compound	space group	case	lab value	method	remark	result
Au4Pd	C2/m, no. 12	-3% biaxial strain in the (010) plane	-	MACE-MPA-0 (machine-learned potential)	-	volume 17.3 Å³ per atom
AlGaCO	P3m1, no. 156	+1.2% uniaxial strain along [0001]	-	MACE-MPA-0 (machine-learned potential)	doubtful: it relaxed to a cell whose proportions differ from the given one's by over 8%	lowest optical phonon at the zone centre (negative if imaginary) 128.5 cm⁻¹
Co2Ru	Amm2, no. 38	-	-	GGA-PBE	-	density of states within about 0.2 eV of the Fermi level 1.172 states/eV per atom; spin polarisation near the Fermi level 1.55 %; largest spin moment on one atom 1.358 μB
ZnPtAgGa	F-43m	-	-	MACE-MPA-0 (machine-learned potential)	-	elastic constant C11 86.16 GPa; elastic constant C12 127.1 GPa; elastic constant C44 11.65 GPa
CrNiCu2F7	Imma, no. 74	-	-	PBE+U	-	volume 12.5 Å³ per atom
AuCoGe2	Pmn21, no. 31	-4.5% uniaxial strain along [100], other dimensions held	-	PET-OMat-S (machine-learned potential)	-	energy relative to the unstrained cell 14.98 meV/atom; uniaxial stress, positive in tension -6.976 GPa
Pt2Pd3Ge2V3	P3m1	-	-	r²SCAN	-	net magnetic moment 0.72 μB per atom
CaPb3	Pm-3m	-	-	RPBE	-	lowest optical phonon at the zone centre (negative if imaginary) 31.64 cm⁻¹
MnGeSe3	R3, no. 146	-	-	GGA-PBE	not the ground state	calculated band gap 0.00 eV
LuF3	P-3m1, no. 164	-	LuF3 (Pnma): electronic permittivity 2.453 (along c, 295 K, polarized infrared reflectance), refractive index 1.525 (at 589 nm, only one index listed)	PBE+D3	-	mean electronic relative permittivity 2.372; long-wavelength refractive index (mean over directions) 1.540; birefringence (extraordinary less ordinary index) 0.000
Ge3Si5	Cmm2	-1.6% uniaxial strain along [010]	-	Tersoff (force field)	without LO-TO splitting	highest zone-center phonon frequency 517 cm⁻¹
TiZrPb2O6	Pmm2, no. 25	-	-	GGA-PBE	-	formation energy -2.36 eV per atom